At the r²SCAN level, Ga3Ru2Mn (space group P4/nmm, No. 129) shows an E_form of -0.33 eV per atom.

At the r²SCAN level, the (111) surface plane of AgBa4LiNa2Te4F4 (space group P222, No. 16) shows a surface energy per unit area of 0.47 J/m^2.

Experiment gives Al2O3 (R-3c) a bulk modulus of 250 GPa (ceramic, 293 K, 99.8% Al2O3, 0.2% MgO, 96% dense). At the GGA-PBEsol level, Al2O3 (space group C2/c, No. 15) shows a bulk modulus B of 184 GPa.

According to r²SCAN, RhFe (space group P4/nmm, No. 129) has a D_calc of 9.85 g cm⁻³, a cohesion energy of 5.25 eV per atom and a Fermi-level density of states of 0.598 per eV per atom.

According to r²SCAN, ZrLi2N2 (space group P-3m1, No. 164) has a shear modulus of 122 GPa and a Young's modulus of 285 GPa.

At the r²SCAN level, a neutral cerium vacancy defect in CeNa2O3 (space group C2/m, No. 12) (Ce-rich limit) shows a formation energy E_f of 14.23 eV.

According to HSE, SnHoNaGeTe4 (space group P2/m, No. 10) (remark: 4f levels left out) has a computed lowest direct bandgap of 1.05 eV and a computed band-gap energy (incl. SOC) of 0.97 eV.

According to r²SCAN, Pd3Cu (space group Pm-3m) has an atomic volume of 14.1 Å3/atom.

According to r²SCAN, Al2RuCo2Te (space group P4/nmm, No. 129) has a D_calc of 6.66 g cm⁻³, a cohesion energy of 4.51 eV per atom and a Fermi-level density of states of 0.548 per eV per atom.

At the r2SCAN+U level, ilmenite-type MnMgO3 shows a D_calc of 4.37 g cm⁻³ and a signed distance to the hull of all other phases (positive above) of -5 meV per atom.

According to r²SCAN, the (001) surface plane of Ag5NiTi4 (space group P4/mmm, No. 123) has a surface energy per unit area of 0.96 J/m^2.

According to r²SCAN, NaTi6O11 (space group C2/m) (remark: the magnetic order is undecided) has a net magnetization of 0.09 μ_B/atom.

According to r²SCAN, PbW4V (space group P4/nmm, No. 129) has a D_calc of 15.29 g cm⁻³, a cohesion energy of 6.48 eV per atom and a Fermi-level density of states of 0.402 per eV per atom.

At the r²SCAN level, the (100) surface of Ta3B2 (space group P4/mbm) shows an E_vac − E_F of 4.15 eV.

According to r²SCAN, AgNaGeF6 (space group P21/c, No. 14) has a STH binding energy of 1.45 eV and a self-trapped hole level depth of 3.06 eV.

At the G0W0 from r2SCAN (with r2SCAN's spin-orbit coupling added) level, HgNa6Te3 (space group I4/mmm, No. 139) shows a computed min. direct gap (G0W0, incl. SOC) of 2.28 eV and a computed G0W0+SOC direct–fundamental gap difference of 0.00 eV.

At the r²SCAN level, TlLa2 (space group P63/mmc, No. 194) (nonmagnetic calculation) shows a D_calc of 8.15 g cm⁻³, a cohesion energy of 3.72 eV per atom and a Fermi-level density of states of 1.414 per eV per atom.

At the HSEsol level, SnCd5Mg18Te24 (space group P2, No. 3) shows a computed band-gap energy (incl. SOC) of 1.56 eV, a D_calc of 4.30 g cm⁻³ and a signed distance to the hull of all other phases (positive above) of 24 meV per atom.

At the r²SCAN level, ZnHfN2 (space group Pna21) shows a D_calc of 8.44 g cm⁻³, a signed distance to the hull of all other phases (positive above) of 56 meV per atom and a cohesion energy of 5.47 eV per atom.

According to GGA-PBEsol, Sn5In36CuNi17Na (space group P1, No. 1) has a D_calc of 8.41 g cm⁻³, a signed distance to the hull of all other phases (positive above) of 16 meV per atom and a Fermi-level density of states of 0.20 per eV per atom.

At the r²SCAN level, the (010) surface of ScMgHf14C8N8 (space group Pm) shows a surface energy per unit area of 1.65 J/m^2.

According to r²SCAN, the (100) surface plane of Al2VTi (space group I4/mmm, No. 139) has an E_vac − E_F of 4.13 eV.

According to r²SCAN, PdNb11 (space group P4/mmm, No. 123) (element: Pd) has a surface energy γ of the lowest-energy face in its most stable termination of 1.82 J/m^2, a WF of the most easily formed facet in its most stable termination of 4.22 eV and an exposed Pd fraction on the most stable surface (top view) of 96 %.

At the r²SCAN level, PbBaS4 (space group C2, No. 5) shows an atomic volume of 27.8 Å3/atom.

At the a search for hops corrected in HSE06 (with a learned potential, which alone relaxed some or all structures) level, NiCsO2 (space group I-42d, No. 122) (ion: O, by: vacancy, directions: 3) shows an activation energy for oxygen migration in all three dimensions by the vacancy mechanism, calculated with HSE06 of 0.60 eV.

According to HSE06+D3, Zn9O9HF (space group Pnma, No. 62) has a computed band gap of 2.71 eV.

At the r²SCAN level, the (10-11) surface plane of Nb2O3 (space group R-3, No. 148) (remark: on (10−11), next to Nb) shows a dissociative adsorption barrier of gas-phase CH4 (r2SCAN) of 0.77 eV, a r2SCAN activation energy for dissociation of adsorbed CH4 of 1.00 eV, a CH4 dissociation TS energy (r2SCAN) of 0.77 eV and a final-state energy for CH4 dissociation onto adjacent sites (r2SCAN) of 0.09 eV.

Experiment gives V2ZnO6 (C2/m) a band gap of 2.09 eV (powder, diffuse reflectance). At the HSE level, brannerite-type V2ZnO6 shows a computed band gap of 3.82 eV.

According to r²SCAN, the (01-12) surface of Ni2Ga2Si (space group P3m1) (no spin) has a surface energy per unit area of 1.35 J/m^2.

At the r²SCAN level, the (0001) surface plane of Cu2SbTe2 (space group R-3m, No. 166) (slab: large) shows a r²SCAN adsorption energy of F of 0.21 eV.

According to r²SCAN, the (102) surface of PaTaC2 (space group Pnma) has a surface energy per unit area of 2.49 J/m^2.

At the r²SCAN level, CrLaSi2 (space group Cmcm, No. 63) shows an atomic volume of 19.8 Å3/atom.